Computed values

According to MACE-MPA-0 (machine-learned potential), TaAl6 [I4/mmm] has an elastic modulus C44 of 27.33 GPa, a Poisson's ratio ν_H in the Hill approximation of 0.376, a polycrystalline longitudinal sound velocity of 5.384 km s⁻¹, a S-wave velocity of the polycrystalline material of 2.404 km s⁻¹ and a Debye temperature from elastic constants of 316.9 K. According to r2SCAN+D3(BJ), an ultrathin sheet of InGaSe2 [P3m1] (number of layers: 2) has an ionization potential (IP) of 5.9 eV. At the optB88-vdW level, the (110) face of CrIr5 [P4/mmm] (slab thickness = 5.7 Å) shows a net magnetic moment μ of 0.3 Bohr magnetons per atom. At the r²SCAN level, substitutional iodine on the sulfur site (site 2 of 3) in Sr2SiS4 [P21/m] (on 1 of 16 sublattice sites) shows a net spin magnetisation per cell of 1 μ_B and a largest atomic spin magnetic moment of 0.230 μ_B. At the HSE03 level, Y substituting for Ba (site 1 of 2) in Ba3ScIr2O9 [P-3m1] (1 in 6) (remark: doubtful) shows a net spin magnetisation per cell of 3 μ_B and a largest atomic spin magnetic moment of 1.006 μ_B. At the LDA level, substitutional lutetium on the tungsten site (6-fold site) in triclinic La2W2O9 (on 1 of 4 sublattice sites) shows a net spin magnetisation per cell of 3 μ_B and a largest atomic spin magnetic moment of 0.548 μ_B. According to PBEsol+DMFT, the (11-20) surface of LiCrSe2 [R-3m] (11.0 Å film) has a largest long-lived d-shell local moment in the paramagnetic state of 3.314 μ_B and a largest unscreened (instantaneous) d-shell local moment of 3.516 μ_B. According to r²SCAN, substitutional platinum on the nickel site in TiCoNiCu [Pmmm] (on 1 of 8 sublattice sites) has an a of 3.359 Å, a unit-cell edge length b of 3.652 Å, a unit-cell edge length c of 3.831 Å, a mean distance between the dopant and its 12 nearest neighbours of 2.606 Å and a relative change in volume per atom of 1.529 %. According to r²SCAN, the (010) face of Ta2W2C3Si [C2/m] (slab thickness = 7.7 Å) has a work function of 4.4 eV. According to PBEsol, substitutional zirconium on the titanium site (13-fold site) in Ti4MnAu3 [P4/mmm] (6.25% Zr doping) has a N(E) within ~0.4 eV of E_F of 0.961 states/eV per atom, a spin polarisation near the Fermi level of 0.91 % and a largest atomic spin magnetic moment of 0.525 μ_B. At the PET-OMat-S+D3(BJ) (machine-learned potential) level, Al substituting for Nb in KNbO3 [Pm] (1 in 8) shows an energy of substitution of 3.6 eV. According to r²SCAN, a neutral ruthenium monovacancy (next to 4 Al and 4 Ta) in TiTa2Ru6Al3 [P-3m1] (36-atom simulation cell, with respect to the elemental phases) has a formation energy of 3.1 eV. According to PBEsol, ZrPtGe [P63mc] has a ΔH_f of -1.0 eV atom⁻¹. At the mTASK level, Cd3Zn3STe5 [P1] shows a calculated width of the largest electronic gap close to E_F of 2.018 eV and a calculated gap between the highest occupied and lowest unoccupied levels of 2.018 eV. At the vdW-DF2 level, Mg substituting for Pb in LaPdPb [P31m] (1 in 9) shows a N(E) within ~0.4 eV of E_F of 0.516 states/eV per atom. At the r²SCAN level, the (100) face of Cu2In2Sb [C2/m] (slab thickness = 17.2 Å) shows a N(E) within ~0.2 eV of E_F of 0.351 states/eV per atom. At the HISS level, MgBi2O6 [P42/mnm] shows a calculated width of the largest electronic gap close to E_F of 2.319 eV and a calculated gap between the highest occupied and lowest unoccupied levels of 2.319 eV. Experimentally, it has a band gap of 1.8 eV (powder, optical band gap). According to PBEsol, substitutional yttrium on the lanthanum site (15-fold site) in La4Pd2Sn5 [C2/m] (on 1 of 12 sublattice sites) has a N(E) within ~0.4 eV of E_F of 0.536 states/eV per atom. According to rVV10, a neutral selenium-on-tellurium antisite in Hf3S3Se2Te [P3m1] (36-atom simulation cell, with respect to the elemental phases) has a formation energy of -0.8 eV. According to optPBE-vdW, substitutional gallium on the aluminum site in Y3AlN [Pm-3m] (on 1 of 7 sublattice sites) has a N(E) within ~0.4 eV of E_F of 0.396 states/eV per atom. According to PBE0, Mg3MnN3 [Cmcm] has a calculated width of the largest electronic gap close to E_F of 2.414 eV, a calculated gap between the highest occupied and lowest unoccupied levels of 2.414 eV and a largest atomic spin magnetic moment of 1.821 μ_B. According to HSE06, substitutional iridium on the copper site in hexagonal delafossite ScCuO2 (on 1 of 8 sublattice sites) has a calculated gap between the highest occupied and lowest unoccupied levels of 1.530 eV and a net spin magnetisation per cell of 2 μ_B. At the PBEsol level, substitutional hafnium on the titanium site (next to 1 Ti, 12 V and 3 Zr) in ZrTi3V8 [P3m1] (on 1 of 9 sublattice sites) shows an energy of substitution of -0.2 eV. According to HSE06, a neutral hydrogen interstitial defect in BaCuN [P-1] (36-atom simulation cell, with respect to the elemental phases) has a formation energy of 0.1 eV.